Be6P2BiAs in Fmm2 was studied in SevenNet-0 (machine-learned potential), where its volume equals 15.0 Å³/atom.

Na<sub>4</sub>Br<sub>3</sub>F in No. 221 was studied in PET-MAD-S 1.6 (machine-learned potential), where its volume equals 23.6 Å³/atom.

Within MACE-MPA-0 (machine-learned potential), PtAuIn<sub>4</sub> in No. 166 is found to have a volume of 23.7 Å³/atom.

Ta<sub>8</sub>C<sub>5</sub> in No. 166 was studied in MACE-MPA-0 (machine-learned potential), where its volume equals 13.0 Å³/atom.

Within PET-MAD-S 1.6 (machine-learned potential), ZrTiSi<sub>2</sub> in No. 26 is found to have a volume of 16.4 Å³/atom.

Within PBE, Ge<sub>3</sub>Sn<sub>4</sub>Si in No. 8 is found to have a volume of 31.2 Å³/atom.

DyLaRu<sub>6</sub>B<sub>3</sub>C in No. 187 was studied in r2SCAN+D3(BJ)-ATM, where its volume equals 13.0 Å³/atom.

Within PBEsol, TaW2Mo in C2/c is found to have a volume of 16.0 Å³/atom.

Within MACE-MPA-0 (machine-learned potential), Pb<sub>3</sub>STe<sub>2</sub> in No. 69 is found to have a volume of 32.8 Å³/atom.

Within SevenNet-l3i5 (machine-learned potential), TaNb in Pm-3m is found to have a volume of 18.3 Å³/atom.

Measurements on Li (Fm-3m) find a volume of 21.35 Å³/atom (diffraction). Within SCAN, face-centered cubic Li is found to have a volume of 20.9 Å³/atom.

Within PBEsol, GaAl<sub>3</sub>As<sub>2</sub>SbP in No. 6 is found to have a volume of 23.6 Å³/atom.